Within PET-OMAD-S (machine-learned potential), MgYPdAu [F-43m] (remark: without LO-TO splitting) is found to have a maximum zone-center phonon frequency (no LO-TO splitting) of 225 cm-1.
ScAl3N4 [Amm2] (+2% biaxial strain in the (010) plane) was studied in GGA-PBEsol (remark: without LO-TO splitting), where its maximum zone-center phonon frequency (no LO-TO splitting) equals 702 cm-1.
Within SevenNet-0 (machine-learned potential), Mg6TiO8 [Fm-3m] (uniaxially strained by -1.5% along [001]) (remark: without LO-TO splitting) is found to have a maximum zone-center phonon frequency (no LO-TO splitting) of 614 cm-1.
ordered Ba0.25Sr0.75O [Pm-3m] ((001) plane strained biaxially by +1%) was studied in SevenNet-0 (machine-learned potential) (remark: without LO-TO splitting), where its maximum zone-center phonon frequency (no LO-TO splitting) equals 283 cm-1.
Within HISS, Re2GaC [R3m] (remark: without LO-TO splitting) is found to have a maximum zone-center phonon frequency (no LO-TO splitting) of 724 cm-1.
NiAs-type ScTe [P63/mmc] (+2% biaxial strain in the (11-20) plane) was studied in MACE-MPA-0 (machine-learned potential) (remark: without LO-TO splitting), where its maximum zone-center phonon frequency (no LO-TO splitting) equals 166 cm-1.
Within GGA-PBEsol, In3AsSb2 [Pmm2] (remark: without LO-TO splitting) is found to have a maximum zone-center phonon frequency (no LO-TO splitting) of 206 cm-1.
W2RuNi [Pmm2] (uniaxially strained by +2% along [001]) was studied in GGA-PBEsol (remark: without LO-TO splitting), where its maximum zone-center phonon frequency (no LO-TO splitting) equals 241 cm-1.
Within r²SCAN+D3(BJ), epsilon-InSe (uniaxial [11-20] strain of +1.5%, laterally clamped) (remark: without LO-TO splitting) is found to have a maximum zone-center phonon frequency (no LO-TO splitting) of 225 cm-1. Experimentally, unstrained InSe (P-6m2) has a highest zone-centre phonon of 226 cm⁻¹ (Raman scattering).
Within GGA-PBEsol, Nb2Tl [I4/mmm] (remark: without LO-TO splitting) is found to have a maximum zone-center phonon frequency (no LO-TO splitting) of 186 cm-1.
ordered Zn0.25Cd0.75Se0.25Te0.75 [Pmm2] was studied in r²SCAN (remark: without LO-TO splitting), where its maximum zone-center phonon frequency (no LO-TO splitting) equals 184 cm-1.
Ba2MgCd3Ge4 [C222] (-1% biaxial strain in the (001) plane) was studied in r²SCAN (remark: without LO-TO splitting), where its maximum zone-center phonon frequency (no LO-TO splitting) equals 246 cm-1.